Calculated properties

CuGeF6 [P-1, triclinic] by DFT (r2SCAN) -> volume 12 Å³/atom
MnBr2 (manganese(II) bromide) [P-3m1, trigonal] by r2SCAN+U+rVV10 -> volume 27 Å³/atom
Cd3BeTe4 [P-43m, cubic] by r2SCAN+rVV10 -> volume 31 Å³/atom
KTb2CuS4 [Cmcm, orthorhombic] by DFT (r2SCAN) -> volume 23 Å³/atom; vs experiment: volume = 22.82 Å³/atom (diffraction)
ScNbO4 (scandium niobate) [Pnc2, orthorhombic] by DFT (r2SCAN) -> volume 12 Å³/atom
K2YF5 [Pnma] by DFT (r2SCAN) -> volume 16 Å³/atom; vs experiment: volume = 16.20 Å³/atom (293 K, diffraction)
Co3(PO4)2·8H2O [C2/m] by r2SCAN+U+rVV10 -> volume 8 Å³/atom
Cd2TeSe [P-4m2, tetragonal] by r2SCAN+rVV10 -> volume 31 Å³/atom